tetragonal TiTaO4 [P-4m2] / DFT (PBE) / net magnetization: 0.14 Bohr magnetons per atom
hexagonal TiCo6Ge6 [P6/mmm] / CHGNet 0.3.0 (machine-learned potential) / volume: 13.0 Å3/atom
trigonal CsLiSO [P3m1] / SevenNet-0 (machine-learned potential) / volume: 26.7 Å3/atom
brannerite-type MnV2O6, -2% (010) biaxial strain / PET-OMat-S (machine-learned potential) / volume: 11.5 Å3/atom [measured: unstrained MnV2O6 (C2/m): volume 11.39 Å³/atom (diffraction)]
monoclinic AlNbO4 [P21] / DFT (PBE) / average of the 7 shortest interatomic distances from the Al site: 2.190 Å
orthorhombic ordered Cd0.25Mg0.5Zn0.25O [Amm2], +2.4% (001) biaxial strain / DFT (PBEsol) / E(ε) − E(0): 7.868 meV atom⁻¹ / mean in-plane stress σ_∥ (positive = tensile): 3.955 GPa
rhombohedral Li16Sb2N8O [R-3] / DFT (PBE) / theoretical band-gap energy: 2.41 eV
PdAg3 [I4/mmm], +1.5% uniaxial strain along [001] / DFT-LDA / volume: 15.5 Å3/atom
orthorhombic ordered WS1.5Se0.5 [Pmn21] / GLLB-SC / theoretical band-gap energy: 1.50 eV
tetragonal MgLaLuO4 [I4mm] / DFT (PBEsol) / lowest Γ-point phonon frequency excluding acoustic modes (imaginary reported as negative): -124.6 cm^-1 / ε_∞ (isotropic average): 4.615
trigonal ordered Ga0.5Al0.5As0.5Sb0.5 [P3m1] / DFT (PBE) / volume: 27.1 Å3/atom
NbLi [Pm-3m] / DFT (PBEsol) / ΔE_f: 0.69 eV atom⁻¹